DFT results

| crystal | symmetry | system | lab value | theory | remark | result |
|---|---|---|---|---|---|---|
| Ga3Se2S | Cm | 2D form, number of layers: 1 | - | DFT-LDA | doubtful: it includes the strain energy of another functional's geometry | E_form -0.58 eV/atom |
| hafnium tungsten titanium oxide (HfW2TiO8) | Cmmm | (010)-oriented surface, slab thickness = 10.3 Å | - | DFT (PBEsol) | - | computed bandgap energy 0.00 eV |
| CdZn4S4Se | R3m | (11-20)-oriented surface, slab thickness = 5.9 Å | - | DFT (PBE) | - | surface energy γ 0.32 J/m² |
| Cu2As | P4/nmm | (001) surface, 11.9 Å film | - | PET-MAD-S 1.6 (machine-learned potential) | - | surface energy γ 0.75 J/m² |
| HfTiTaN3 | P3m1 | (11-20) surface, 6.1 Å film | - | DFT-LDA | - | WF 3.69 eV |
| gallium aluminum sulfide (Ga3AlS6) | Cm | - | - | HSE06 hybrid DFT | - | computed bandgap energy 2.13 eV |
| Li4Au2GaPb intermetallic | R3m | lead-site tin (Sn_Pb), substitution level 1/4 | - | PBE+D3 | - | substitutional energy -0.42 eV |
| matlockite-type BaFCl | P4/nmm | (100)-oriented surface, slab thickness = 4.4 Å | - | vdW-DF-cx | doubtful: it includes the strain energy of another functional's geometry | surface energy γ 0.51 J/m² |
| hafnium niobium nitride (Hf3NbN4) | Pm-3m | nitrogen-site oxygen (O_N) (next to 6 Hf), substitution level 1/16 | - | DFT-LDA | doubtful: it includes the strain energy of another functional's geometry | substitutional energy -1.08 eV |
| CoCrS2Br2 | Pmm2 | - | - | rev-vdW-DF2 | - | unit-cell edge length a 3.448 angstrom; length of lattice vector b 4.570 angstrom; c-axis lattice parameter 7.921 angstrom; crystal density 4.455 g/cc; avg. NN distance rNN 2.347 angstrom; mean interlayer distance 7.921 angstrom |
| MgGeN2 | P3m1 | (11-20) surface, 8.1 Å film | MgGeN2 (Pna21): band gap = 4.28 eV (film, optical transmittance) | HSE06 hybrid DFT | - | computed minimum direct band gap 1.906 eV |
| Hf | Fm-3m | (110)-oriented surface, slab thickness = 9.4 Å | - | DFT (PBE) | doubtful: it includes the strain energy of another functional's geometry | surface energy γ 1.89 J/m² |
| Bi2Sb2SeTe5 | Cm | 2D form, number of layers: 1 | - | optB86b-vdW | doubtful: it includes the strain energy of another functional's geometry | E_form -0.13 eV/atom |
| Zn2Cd2S3Se | Cm | - | - | PW91 | doubtful: it includes the strain energy of another functional's geometry | E_form -0.70 eV/atom |
| zinc-blende GaN | F-43m | (110) surface, 8.0 Å film | bulk GaN (cubic, F-43m): band gap = 3.23 eV (300 K) | PW91 | - | computed minimum direct band gap 1.577 eV |
| Ge5Si | Imm2 | (010)-oriented surface, slab thickness 18.0 Å, H-passivated | - | DFT (PBE) | - | computed bandgap energy 0.59 eV |
| YRe2SiC | Cmcm | - | - | PET-OMat-S (machine-learned potential) | - | volume 15.7 A^3/atom |
| BiSbSeTe2 | R3m | - | - | r²SCAN+rVV10 | - | CBM effective mass 0.18 m0 |
| TaSi3C4 | P3m1 | - | - | DFT-LDA | - | computed bandgap energy 0.00 eV |
| GeSb2Te4 | R3m | neutral antimony-on-germanium antisite (Sb_Ge), calculated in a cell of 28 atoms | - | r²SCAN+rVV10 | - | computed max. energy gap near EF 0.214 eV; computed E_LUMO − E_HOMO 0.000 eV |
| NaLiY2Se4 | C2/m | - | - | MACE-MPA-0 (machine-learned potential) | - | E_form -1.71 eV/atom |
| AlBN2 | P3m1 | - | - | HSE06@PBE | - | computed bandgap energy 5.54 eV |
| perovskite CaMnO3 | Pnma | (100)-oriented surface, slab thickness = 5.3 Å | - | DFT (PBEsol) | not the ground state | maximum site-projected spin moment 2.179 μB |
| scandium gallium sulfide (ScGaS3) | P3m1 | - | - | DFT (PBE) | doubtful: it includes the strain energy of another functional's geometry | E_form -1.26 eV/atom |